DFT results

ordered Pd₄Te₀.₅Se₀.₅ [#5] (biaxial ε∥ = +1%, (001) plane) was studied in r2SCAN meta-GGA, where its average volume per atom equals 16.1 Å^3/atom. chalcopyrite cadmium germanium arsenide [#122] (biaxial ε∥ = +1.5%, (110) plane) was studied in MS1, where its average volume per atom equals 26.1 Å^3/atom. Within SevenNet-l3i5+D3(BJ) (machine-learned potential), C₂H₂Cl₄ [#14] is found to have an average volume per atom of 17.8 Å^3/atom. Sr₂PbB₃P₃O₁₅ [#5] (uniaxial strain ∥ [100]: +3%) was studied in r2SCAN meta-GGA, where its average volume per atom equals 11.9 Å^3/atom. Within PET-OMAD-S (machine-learned potential), Pd₁₀CdGaAs₂ [#47] is found to have an average volume per atom of 15.5 Å^3/atom. Rh₂Pd₃ [#166] (at 2 GPa) was studied in PET-MAD-S 1.6 (machine-learned potential), where its average volume per atom equals 14.3 Å^3/atom. Within GGA-PBEsol, LiBSe₂ [#122] (uniaxial strain ∥ [001]: -1%) is found to have an average volume per atom of 17.4 Å^3/atom. YTiH₆ [#225] was studied in r2SCAN meta-GGA, where its average volume per atom equals 14.8 Å^3/atom. PbGe₂SSe₂ [#156] was studied in PET-MAD-S 1.6 (machine-learned potential), where its average volume per atom equals 24.6 Å^3/atom. Within PET-OMat-S (machine-learned potential), UCuP2 [I4/mmm] is found to have an average volume per atom of 16.4 Å^3/atom. In the lab, unstrained Nb (Im-3m) shows a volume of 18.56 Å³/atom (diffraction). Within ADP (force field), bcc niobium metal (uniaxial strain ∥ [001]: -3%) is found to have an average volume per atom of 17.5 Å^3/atom. Within PET-OMAD-S (machine-learned potential), InBiSe₂ [#8] is found to have an average volume per atom of 27.3 Å^3/atom. K₂YBiS₄ [#10] was studied in PET-OMAD-S (machine-learned potential), where its average volume per atom equals 25.8 Å^3/atom. Ti₃TaC₂N₂ [#166] (biaxial ε∥ = +2.25%, (10-10) plane) was studied in PET-OMAD-S (machine-learned potential), where its average volume per atom equals 10.2 Å^3/atom. CaAg6Sn2 [P4/mmm] was studied in GGA-PBEsol, where its average volume per atom equals 20.7 Å^3/atom. BaZrPbO₅ [#15] (biaxial ε∥ = -0.5%, (100) plane) was studied in HSE06 hybrid DFT, where its average volume per atom equals 16.6 Å^3/atom. Within r2SCAN meta-GGA, TaCdCu [P4/nmm] is found to have an average volume per atom of 16.7 Å^3/atom. Within GGA-PBEsol, SrCoAl₂ [#11] is found to have an average volume per atom of 20.1 Å^3/atom. Within GGA-PBEsol, Tl₂RuCl₂Br₄ [#12] (biaxial ε∥ = -0.75%, (010) plane) is found to have an average volume per atom of 26.8 Å^3/atom. C18H12N2O2 [C2] (at 6 GPa) was studied in r2SCAN+D3(BJ), where its average volume per atom equals 7.8 Å^3/atom. Within SCAN, Hf₂V₃Fe [#166] is found to have an average volume per atom of 15.1 Å^3/atom. Ag₂In₂GaSn₃ [#21] (biaxial ε∥ = +1%, (100) plane) was studied in PET-OMat-S (machine-learned potential) (remark: doubtful: it relaxed to a cell whose proportions differ from the given one's by over 8%), where its average volume per atom equals 24.2 Å^3/atom. Ta₄ReWTiMn [#25] was studied in HSE06 hybrid DFT, where its average volume per atom equals 16.2 Å^3/atom. MoPd [#51] was studied in MEAM (force field) (remark: doubtful: it relaxed to a cell whose proportions differ from the given one's by over 8%), where its average volume per atom equals 15.0 Å^3/atom.